Crystal & Symmetry & Case & Functional & V/N [Å³/atom] & experimental value \\
\hline
Ge4S2SeTe & Pmm2, no. 25 & - & rev-vdW-DF2 & 23.0 & - \\
ScY3O6 & P-3m1, no. 164 & - & DFT (PBEsol) & 14.4 & - \\
ordered Ta0.5Nb0.5O2 & Pmmm, no. 47 & +1.2% uniaxial strain along [010] & r2SCAN meta-GGA & 11.9 & - \\
InAlPSb & P-4m2, no. 115 & -3% uniaxial strain along [100] & WC & 27.1 & - \\
Mg2AsI & P3m1, no. 156 & -1.5% biaxial strain in the (10-10) plane & DFT (PBEsol) & 25.8 & - \\
Li7Sn2 & Cmmm & - & DFT (PBEsol) & 17.2 & volume 17.84 Å³/atom (diffraction) \\
Ge2SiN4 & P21/m, no. 11 & +3% uniaxial strain along [001] & DFT (PBE) & 12.1 & - \\
MgZn2O3 & P63mc & at 12 GPa & r2SCAN meta-GGA & 11.0 & - \\
Hf5C4N & R-3m & - & DFT (PBEsol) & 12.1 & - \\
GaAl2As3 & P3m1 & - & PET-MAD-S 1.6 (machine-learned potential) & 22.9 & - \\
In3AuP4 & Pmmm, no. 47 & - & PET-MAD-S 1.6 (machine-learned potential) & 20.8 & - \\
ordered In0.5Ga0.5P & Cm, no. 8 & - & PET-OMat-S (machine-learned potential) & 23.5 & - \\